DFT results

Task: estimate the GGA-PBE result for triclinic In4AsPO10 (P1).
Answer: shear modulus (Hill average) 40.40 GPa, Young's modulus (Hill average) 103.1 GPa, highest zone-centre vibration of the computed cell 994.5 cm⁻¹, energy of mixing from In2PO5 and In2AsO5 in the P-1 structure 3.574 meV/atom, Poisson's ratio (Hill average) 0.277 and longitudinal speed of sound in a polycrystal 4.848 km/s

Task: estimate the GGA-PBEsol result for a Ni dopant on a Fe site in rhombohedral La2FeAlO6 (lanthanum iron aluminum oxide) (R-3) (1/4 substitution).
Answer: net spin moment of the cell 6.001 μB and largest spin moment on one atom 1.540 μB

Task: estimate the BLYP result for the (11-20) surface of Li2BiNbO6 (R-3) (10.5 Å film) (remark: doubtful: it includes the strain energy of another functional's geometry).
Answer: surface energy 0.75 J/m²

Q: What does RPBE give for monoclinic In2GaAlO6 (indium gallium aluminum oxide) (Cm) (remark: doubtful: it includes the strain energy of another functional's geometry)?
A: The energy of formation is -1.68 eV per atom.

Task: estimate the GGA-PBE result for AlB2-type TaB2 (P6/mmm) (under +0.75% of biaxial strain in the (0001) plane).
Answer: lattice constant a 3.121 Å and lattice constant c 3.313 Å
As measured, unstrained TaB2 (AlB2 type, P6/mmm) has a = 3.078, c = 3.265 Å.

Task: estimate the LDA result for a (0001) film of Co (about 10 Å thick).
Answer: calculated band gap 0.00 eV

Q: What does GGA-PBE give for a neutral interstitial O atom in hexagonal Sr4PtAu3As4 (strontium platinum gold arsenide) (P6_3/mmc) (supercell size: 24 atoms)?
A: The largest shift of a host atom is 0.277 Å.

Task: estimate the GGA-PBEsol result for cubic dititanium carbide.
Answer: volume 13.0 Å³ per atom

Q: What does rev-vdW-DF2 give for an isolated sheet of CdCl2-type nickelous chloride (number of layers: 2)?
A: The ionization potential is 6.64 eV.

Q: What does LDA+U give for a (110) slab of cubic Cs2NaFeF6 (cesium sodium iron fluoride) (Fm-3m) (9.2-Å-thick slab) (remark: doubtful: it includes the strain energy of another functional's geometry)?
A: The surface energy is 0.58 J/m².

Q: What does GGA-PBEsol give for the (11-20) surface of Ni2PAs (P-6m2) (7.0 Å film)?
A: The mean distance to the nearest neighbour is 2.231 Å, the distance between the film's outermost nuclei is 5.606 Å and the shortest distance between two atoms is 2.171 Å.

Q: What does GGA-PBE give for a (010) slab of orthorhombic W4Ag intermetallic (Fmmm) (8.9-Å-thick slab)?
A: The mean distance to the nearest neighbour is 2.675 Å, the distance between the film's outermost nuclei is 7.184 Å and the shortest distance between two atoms is 2.559 Å.

Q: What does GGA-PBEsol give for monoclinic IrPtSi2 (iridium platinum silicide) (P2_1/m)?
A: The lowest optical phonon at the zone centre (negative if imaginary) is 65.44 cm⁻¹.

Q: What does PBE+D3(BJ) give for CdHgSe2 (P3m1)?
A: The calculated band gap is 0.00 eV.

Task: estimate the HSE06@PBE result for a (110) slab of orthorhombic ZrSnS4 (zirconium tin sulfide) (Imma) (10.3-Å-thick slab).
Answer: calculated band gap 1.99 eV

Task: estimate the PBE0@PBE result for an isolated sheet of rhombohedral Sb2SeTe2 (R3m) (1-layer).
Answer: calculated smallest direct gap 1.745 eV
In the lab, bulk Sb2SeTe2 (alloy, R-3m) shows a band gap of 0.42 eV (98 K, FTIR).